DFT results

Compound, Space group, Case, Method, Remark, Result, measured
cubic N1 Tl1 Zr3, "Pm3̄m, No. 221", -, r2SCAN meta-GGA, -, average volume per atom 18.4 Å³/atom, -
ScB4, P4/mbm, -, r2SCAN meta-GGA, -, magnetic moment per atom 0.00 Bohr magnetons per atom, -
rhombohedral TlBiS₂ (thallium bismuth sulfide), "R3̄m, No. 166", -, HSE06+D3, -, enthalpy of formation -0.46 eV/atom, -
VZn2, I4/mmm, -, r2SCAN+rVV10, -, volumetric mass density 7.38 g/cm3; decomposition energy (negative if stable) -22 meV per atom; E_coh per atom 2.89 eV/atom; total DOS at the Fermi energy 0.31 per eV per atom, -
trigonal Mn1 S6 Ti2, "P3̄m1, No. 164", -, "HSE06 with independent particles, at long wavelengths", -, static-limit birefringence Δn(0) at the HSE06 independent-particle level 0.787; HSE06 independent-particle refractive index in the long-wavelength limit 3.35, -
SiTe, R3m, (01-12) surface, r2SCAN+D4, -, E_surf 0.35 J/m^2, -
CuAu-ordered copper gallium disulfide, -, -, r2SCAN meta-GGA, -, "lattice thermal conductivity along the a axis at 300 K from the Boltzmann transport equation with r2SCAN 13.32 W m⁻¹ K⁻¹; phonon thermal conductivity along b at 300 K from r²SCAN Boltzmann transport calculations 13.32 W m⁻¹ K⁻¹; lattice thermal conductivity along [001] at 300 K obtained by solving the BTE with r2SCAN force constants 10.78 W m⁻¹ K⁻¹; phonon MFP at 50% of cumulative κL at 300 K from the Boltzmann transport equation with r2SCAN 175.2 nm; directionally averaged lattice thermal conductivity κl at 300 K for a monoisotopic composition (Peierls–Boltzmann equation, r2SCAN) 12.62 W m⁻¹ K⁻¹; four-phonon scattering fraction for heat-carrying modes at 300 K from the Boltzmann transport equation with r2SCAN 14.6 %", CuGaS2 (I-42d): thermal conductivity 9.3 W/(m K) (295 K)
monoclinic Fe1 K3 O3, "C2/m, No. 12", -, Boltzmann equation in r2SCAN, -, "relative coherence contribution to the lattice thermal conductivity at 300 K (BTE, r2SCAN) 28.42 %; mean relative phonon linewidth at 300 K (r2SCAN) 6.3 %", -
orthorhombic Cd1 Mg2 S2 Te1, "Cmc2₁, No. 36", -, r2SCAN+rVV10, -, average volume per atom 26.2 Å³/atom, -
tetragonal O9 Sr2 Ta5, "P4/mmm, No. 123", -, "Eliashberg theory (on r2SCAN's linear response, with PBEsol's spin-orbit correction)", -, "γ (r2SCAN, with SOC correction if any) 6.16 mJ/(mol K²); r2SCAN superconducting critical temperature from the anisotropic Eliashberg equations with any spin–orbit coupling (SOC) correction applied 1.2 K; electron-phonon interaction constant λ 0.23; Tc (iso. Eliashberg, r2SCAN, incl. any SOC correction) 0.0 K; electron–phonon coupling constant times mean square phonon energy (r2SCAN, including any spin–orbit correction) 387 meV²; ω_log 29.3 meV", -
hexagonal C2 Si1 Zr3, "P6₃/mmc, No. 194", (101̄0) slab, r2SCAN meta-GGA, -, electron work function 3.20 eV, -
triclinic nickel metavanadate, -, -, r2SCAN meta-GGA, -, average volume per atom 10.7 Å³/atom, volume 10.88 Å³/atom (diffraction)
trigonal Ca9 Ge3 O2, "P3̄m1, No. 164", -, r2SCAN meta-GGA, -, average volume per atom 23.0 Å³/atom, -
orthorhombic Ge1 Ni1 Sc1, "Pnma, No. 62", -, r2SCAN+rVV10, -, compression modulus 137 GPa, -
TmPtGe2, Immm, compare: mixture, GGA-PBEsol, 4f levels left out, PBEsol equilibrium volume 18.57 Å³/atom; PBEsol formation enthalpy ΔHf at 0 K -0.884 eV/atom, -
tetragonal Cr1 Na2 O4 Rb1, "I4̄2m, No. 121", -, "r2SCAN+U, with HSE06's ε∞", -, static k value 6.7, -
Ni-diopside (CaNiSi₂O₆), -, -, r2SCAN+U, -, "absolute ratio of negative- to positive-Grüneisen mode contributions to thermal expansion at 300 K, calculated with r²SCAN+U 0.00 %; mean linear CTE at 300 K (r2SCAN+U, full QHA) 8.2 ppm/K", -
tetragonal ordered CdGe₀.₅Si₀.₅P₂, "I4̄, No. 82", -, HSE06 hybrid DFT, -, calculated smallest direct gap 2.08 eV; calculated Eg^SOC 2.07 eV, -
trigonal Cr1 In1 O6 Te1, "P3̄1c, No. 163", -, r2SCAN meta-GGA, without LO-TO splitting, highest phonon wavenumber at q = 0 (without LO–TO splitting) 739 cm⁻¹, -
TlAsO4, I41/a, -, r2SCAN+rVV10, -, enthalpy of formation -1.18 eV/atom, -
tetragonal Be3 Te4 Zn1, "I4̄2m, No. 121", -, r2SCAN+rVV10, -, magnetic moment per atom 0.00 Bohr magnetons per atom, -
tetragonal ordered ZnSe₀.₂S₀.₈, "I4̄m2, No. 119", -, r2SCAN+rVV10, -, volumetric mass density 4.45 g/cm3; decomposition energy (negative if stable) 6 meV per atom; E_coh per atom 3.28 eV/atom, -
monoclinic As2 O9 Zr2, "C2/m, No. 12", -, HSE06 hybrid DFT, -, "a-axis lattice thermal conductivity at 300 K (BTE, HSE06) 4.02 W m⁻¹ K⁻¹; lattice thermal conductivity κb at 300 K from HSE06 BTE calculations 6.90 W m⁻¹ K⁻¹; HSE06 κph(300 K) along the crystallographic c axis from the Peierls–Boltzmann equation 3.28 W m⁻¹ K⁻¹; cutoff MFP giving half of the total lattice thermal conductivity at 300 K by the BTE with the HSE06 hybrid functional 36.8 nm; κL,avg (300 K, isotopically pure, BTE, HSE06) 5.00 W m⁻¹ K⁻¹; four-phonon scattering fraction for heat-carrying phonons at 300 K (BTE, HSE06) 14.9 %", -
tetragonal As1 Mn1 Ni6, "P4/mmm, No. 123", -, "r2SCAN, with independent particles", -, imaginary refractive index k of the film at 365 nm 2.96; film refractive index at 365 nm 1.92, -
tetragonal Bi1 Ca1 Tl2, "P4/mmm, No. 123", -, r2SCAN+rVV10, -, enthalpy of formation -0.45 eV/atom, -
In2AlN3, Cmc21, -, r2SCAN meta-GGA, -, static k value 11.0, -
rhombohedral Ga2 Li3, "R3̄m, No. 166", -, r2SCAN meta-GGA, -, room-temperature resistivity 12.4 μΩ-cm, -
tetragonal Be2 P4 Pb1 Si1, "I4̄, No. 82", "temperature: 300, mass of: Pb, mass: 118.7", "Boltzmann equation in r2SCAN, with Pb's mass set to 118.7", -, "average lattice thermal conductivity at 300 K (BTE, r2SCAN) with the atomic mass of one element changed 34.23 W m⁻¹ K⁻¹; largest principal value of the r2SCAN BTE lattice thermal conductivity tensor at 300 K with the mass of one element artificially altered 37.04 W m⁻¹ K⁻¹; lattice thermal conductivity along the least conductive direction at 300 K (BTE, r2SCAN, one element's atomic mass modified) 28.61 W m⁻¹ K⁻¹; r2SCAN-BTE phonon thermal conductivity anisotropy factor (highest/lowest direction) at 300 K after changing the atomic mass of one element 1.29; κ_lat (avg., isotopically pure, 300 K, r2SCAN-BTE, mass of one element modified) 34.54 W m⁻¹ K⁻¹; mean relative phonon linewidth at 300 K (BTE, r2SCAN, one element's mass changed) 0.37 %", -
tetragonal Mg1 Th1, "P4/nmm, No. 129", -, GGA-PBEsol, -, shear elastic modulus 30 GPa; Young's modulus 74 GPa, -
orthorhombic Cd3 O7 Zr2, "Cmc2₁, No. 36", -, r2SCAN meta-GGA, -, shear elastic modulus 61 GPa; Young's modulus 164 GPa, -
zeta-dimanganese nitride, -, -, r2SCAN meta-GGA, -, average volume per atom 11.1 Å³/atom, -
orthorhombic Be2 N3 P1, "Cmc2₁, No. 36", -, "AMSET without the carriers' screening of phonons (r2SCAN's bands fitted to HSE06's, with spin-orbit coupling)", -, "ratio of POP to total scattering rate for holes in the pristine crystal at T = 600 K 97 %; AMSET peak σS² along the most favorable axis divided by σS² along the least favorable axis at equal p-type doping and 600 K 1.9; (S²σ)_max for hole doping along the highest-PF axis (AMSET, T = 600 K) 16.2 μW/(cm K²); hole conductivity σp from AMSET (10¹⁹ holes/cm³, 600 K) 23 S/cm; AMSET carrier mobility at a p-type doping level of 10¹⁹ cm⁻³ and T = 600 K 14 cm² V⁻¹ s⁻¹", -